First-principles data

GdPd4AgCd4 [#83] by DFT-r2SCAN => E_form -0.5 eV/atom
scheelite-type CaMoO4 [#88] by DFT-PBE => V/N 13 A^3/atom; vs measured: volume = 12.99 Å³/atom (298 K, diffraction)
NaLaTi2O6 [#99] by DFT-r2SCAN => E_form -3.3 eV/atom
Sr3Cd2As4 [#12] by r²SCAN+rVV10 (remark: the crystal is unstable) => −ΔE_rxn for O2 uptake 7.78 eV per molecule
Ge2H6BrCl [#26] by DFT-HSE06 => computed band gap 5.5 eV
SrMn2O4 [Ama2] by DFT-r2SCAN => E_form -2.4 eV/atom
NaYNi4B4 [#5] by DFT-r2SCAN => E_form -0.3 eV/atom
Tl2HgGeTe4 [#121] by AFQMC on cohesion (with the RPA's size correction) => AFQMC cohesive energy 2.58 eV/atom, ratio of the correlation contribution to the total cohesive energy 63 %
Cs4KAgAs2 [P63/mmc] by r²SCAN+rVV10 => V/N 41 A^3/atom
YAgTe2 [#156] by r²SCAN+rVV10 => mass density 5.99 g/cm3, atomisation energy per atom 4.18 eV/atom; vs measured: density = 6.6 g/cm³ (trigonal, CuScS2 type, X-ray)
Nb3Ni [#223] by DFT-PBE => mass density 8.50 g/cm3, formation energy with respect to competing phases 52 meV per atom, atomisation energy per atom 6.51 eV/atom, DOS at the Fermi level 1.08 per eV per atom
GdPtBe [Pnma] by DFT-r2SCAN (remark: the magnetic order is undecided) => maximum local moment m_max 7.11 Bohr magnetons, magnetization 1.63 T, magnitude of the spin polarisation P at the Fermi energy 19 %, energy by which FM order is favored over the best competing order 1 meV per magnetic atom
CaPtAu2Si [#129] by DFT-r2SCAN => modulus of rigidity (G) 24 GPa, elastic modulus 67 GPa
EuGeSbO6 [#149] by DFT-r2SCAN => E_form -2.2 eV/atom
Mn2CoGa [Imm2] by DFT-r2SCAN => E_form -0.2 eV/atom
LaIrSn [#189] by DFT-r2SCAN => modulus of rigidity (G) 39.9 GPa
Al2(BO3)F3 [R32] by DFT-HSE06 => computed minimum direct band gap 8.98 eV
CsCr2F11 [#23] by r²SCAN+U => first-step weight loss due to F2 release 4.3 %
KNa2As [#225] by DFT-r2SCAN => V/N 25 A^3/atom
CaLaFeH5 [#44] by DFT-r2SCAN => maximum local moment m_max 0.33 Bohr magnetons, magnetization 0.00 T, energy by which FM order is favored over the best competing order -10 meV per magnetic atom
SnCl4 [#14] by r²SCAN+rVV10 => total magnetic moment per atom 0.0 μ_B/atom
Lu2CdTe4 [Fd-3m] by r²SCAN+rVV10 => mass density 6.85 g/cm3, formation energy with respect to competing phases 10 meV per atom, atomisation energy per atom 4.18 eV/atom
BiRhTe [#198] by DFT-HSE06 => computed minimum direct band gap 0.63 eV
Na2CuFeO4 [#12] by PBE+U (remark: the magnetic order is undecided) => maximum local moment m_max 3.91 Bohr magnetons, magnetization 0.00 T, energy by which FM order is favored over the best competing order -17 meV per magnetic atom